First-principles data

Experiment gives unstrained MnPt (P4/mmm) an ordered moment of 4.3 μB (powder, for Mn, 295 K, neutron diffraction).
Task: estimate the AM05 result for tetragonal MnPt in P4/mmm ((100) in-plane biaxial strain of +3%, no out-of-plane cell relaxation).
Answer: maximum site-projected spin moment 3.570 μ_B

Q: What does r2SCAN meta-GGA give for tetragonal BaCoO6PbU in P4/nmm?
A: The maximum site-projected spin moment is 2.506 μ_B and the E − E(F-43m ordering) is 21.02 meV/atom.

Q: What does DFT (PBEsol) give for orthorhombic Ag2CoCs2MgS4 in C222?
A: The maximum site-projected spin moment is 2.142 μ_B and the median ħω of optical transitions is 4.846 eV.

As measured, BaFeO2.5 (monoclinic vacancy-ordered perovskite, P21/c) has an ordered moment of 3.8 μB (for Fe, 300 K, neutron powder diffraction).
Task: estimate the PBEsol+U result for tetragonal dibarium ferrite (Ba2Fe2O5) in P4/mmm (parallel spin configuration).
Answer: maximum site-projected spin moment 3.693 μ_B